Sr₂HfZrO₆ (space group I4/m), (100) facet, slab thickness = 8.6 Å / PW91 / conduction band minimum below the vacuum level 1.74 eV
WC-type NbN (space group P6̄m2) / GGA-PBEsol / cell volume per atom 10.8 Å3/atom [experiment: volume 10.44 Å³/atom (diffraction)]